DFT results

Q: What does PET-OMAD-S+D3(BJ) (machine-learned potential) give for AlGaCu2S4 in I-4?
A: The volume is 17.6 Å³ per atom.

Task: estimate the GGA-PBE result for Ir4InLiO8 in F-43m (-1% biaxial strain in the (001) plane).
Answer: volume 12.5 Å³ per atom

Q: What does GGA-PBEsol give for AlGaSc2N4 in I4/mmm?
A: The volume is 10.2 Å³ per atom.

Task: estimate the GGA-PBE result for kalsilite (AlKSiO4) in P63.
Answer: volume 14.9 Å³ per atom
In the lab, it shows a volume of 14.32 Å³/atom (diffraction).

Task: estimate the LDA result for GaAlP2 in P3m1.
Answer: volume 19.9 Å³ per atom

Q: What does GGA-PBEsol give for Zr2Hf2CN3 in Imm2 (-1% biaxial strain in the (010) plane)?
A: The volume is 11.6 Å³ per atom.

Task: estimate the RPBE result for Ti4GaC2Bi in P-6m2 (-0.75% uniaxial strain along [0001]).
Answer: volume 15.2 Å³ per atom

Task: estimate the r2SCAN+D4 result for rhombohedral Sb2Se3.
Answer: volume 27.4 Å³ per atom
Experiment gives Sb2Se3 (Pnma) a volume of 27.09 Å³/atom (diffraction).

Task: estimate the PET-OMat-S (machine-learned potential) result for In in I4/mmm (remark: doubtful: it relaxed to a cell whose proportions differ from the given one's by over 8%).
Answer: volume 27.7 Å³ per atom
When In (I4/mmm) is measured, the volume is 26.14 Å³/atom (diffraction).

Q: What does GGA-PBE give for MnSi2 in I4/mcm?
A: The volume is 12.5 Å³ per atom.

Task: estimate the GGA-PBEsol result for Ti5Zr in P-6m2.
Answer: volume 17.6 Å³ per atom

Task: estimate the GGA-PBE result for CaMn5Ir2 in Amm2.
Answer: volume 15.9 Å³ per atom

Q: What does CHGNet 0.3.0 (machine-learned potential) give for Pb2ZrSnO6 in P4/mmm?
A: The volume is 14.5 Å³ per atom.

Task: estimate the SevenNet-0 (machine-learned potential) result for Pb2AsVO6 in Amm2 (remark: doubtful: it relaxed to a cell whose proportions differ from the given one's by over 8%).
Answer: volume 18.2 Å³ per atom

Task: estimate the LDA result for CdSc2S4 in I-4.
Answer: volume 24.5 Å³ per atom

Task: estimate the PBE+U result for GdLaP10 in P21/m.
Answer: volume 21.6 Å³ per atom